MgHfF$_6$ [Fm$\bar{3}$m, #225] by PBE0 → computed smallest direct band-gap energy E$_g$,dir 10.48 eV, calculated density 4.14 g/cc
wurtzite LaN by r²SCAN → computed smallest direct band-gap energy E$_g$,dir 1.79 eV
WMoF$_6$ [P4/mmm, #123], transition: Néel by r2SCAN+U fit to orders → Curie-Weiss temperature from energy mapping -397 K, magnon bandwidth W from a fit to the energies of magnetic configurations 82 meV, spin-wave velocity v$_{sw}$ from exchange constants fitted to different magnetic orders 25.0 km s⁻¹
KNaBr$_2$ [R$\bar{3}$m, #166] by GGA-PBE → calculated density 2.85 g/cc, energy above the lowest-energy combination of other phases 14 meV per atom, E$_{coh}$ per atom 2.84 eV/atom
LaMnNi$_4$ [P6/mmm, #191] by GGA-PBE → average volume per atom 15 A^3/atom
betaII-Li$_3$VO$_4$ by HSE → computed smallest direct band-gap energy E$_g$,dir 5.81 eV [expt.: optical gap 3.87 eV (single crystal, UV-visible transmission edge)]
BaPBr [Cmcm, #63] by GGA-PBE → enthalpy of formation -1.4 eV/atom
CoFeF$_6$ [P2/m, #10] by r2SCAN+U fit to orders, Monte Carlo → Néel temperature from energy mapping 558 K
GdLu$_3$S$_6$ [P2$_1$/m, #11] by GGA-PBE → average volume per atom 22 A^3/atom [expt.: volume 22.55 Å³/atom (diffraction)]
Cs2TlF5 [P4/mmm] by r²SCAN → calculated density 4.82 g/cc, energy above the lowest-energy combination of other phases 30 meV per atom, E$_{coh}$ per atom 3.53 eV/atom
ZnAlPSe [Pmn2$_1$, #31] by r²SCAN → average volume per atom 23 A^3/atom
Li$_2$ZnO$_2$ [P$\bar{4}$m2, #115] by HSE → average volume per atom 9 A^3/atom
Ba$_3$FeO$_4$ [P6$_3$/m, #176] by HSE → net magnetization 0.5 μB/atom
MgFe$_2$SnS$_6$ [P$\bar{3}$m1, #164] by r²SCAN → max. atomic moment 3.45 μB, magnetic polarization J 0.00 T, energy change from FM to the most stable non-FM ordering -350 meV per magnetic atom
BaAgVO$_4$ [P$\bar{3}$m1, #164] by r2SCAN+U → average volume per atom 16 A^3/atom
KGeBr$_3$ [Imma, #74] by r2SCAN+rVV10 → net magnetization 0.0 μB/atom
Bi$_{11}$Sb [Pm, #6] by r2SCAN+D4 → net magnetization 0.0 μB/atom
UOF$_2$ [Cmcm, #63] by r2SCAN+rVV10 → enthalpy of formation -3.9 eV/atom [expt.: UOF2 (phase not stated): formation enthalpy -1504.6 kJ/mol, or -3.8985 eV/atom (298 K)]
Nb4TcRu3 [Im-3m] by GGA-PBE → calculated density 10.02 g/cc, E$_{coh}$ per atom 7.11 eV/atom, density of states at the Fermi level 1.22 per eV per atom
Pb$_2$ZnF$_6$ [Cmce, #64] by r²SCAN → enthalpy of formation -2.6 eV/atom
LuAl$_2$F$_9$ [P$\bar{3}$m1, #164] by r²SCAN → enthalpy of formation -4.0 eV/atom
ScMgRuH$_6$ [F$\bar{4}$3m, #216] by r²SCAN → net magnetization 0.0 μB/atom
body-centered orthorhombic BeH$_2$ by r²SCAN → average volume per atom 8 A^3/atom [expt.: volume 8.09 Å³/atom (diffraction)]
CaLa$_2$MgAl$_2$ [Amm2, #38] by r²SCAN → net magnetization 0.1 μB/atom
LaBi2O4I [P4/mmm] by HSE06+D3 → computed band gap 2.1 eV
TiP-type ZrAs [P6$_3$/mmc, #194] by r²SCAN → compression modulus 126 GPa
LiLuO2 [Pnma] by HSE → computed band gap 6.1 eV
Cs2CoCrO4 [I-4] by r2SCAN+rVV10 → enthalpy of formation -1.8 eV/atom
Li$_4$ScSbO$_6$ [C2, #5] by r²SCAN → enthalpy of formation -2.4 eV/atom
RaLu$_2$O$_4$ [Cmcm, #63] by DD-r2SCANH with spin-orbit coupling → computed band gap 5.4 eV
anhydrite II (CaSO$_4$) by DD-RSH-CAM → computed band gap 10.8 eV
SrGaOsO$_5$ [C2/c, #15] by r²SCAN → max. atomic moment 1.17 μB, magnetic polarization J 0.00 T, energy change from FM to the most stable non-FM ordering -223 meV per magnetic atom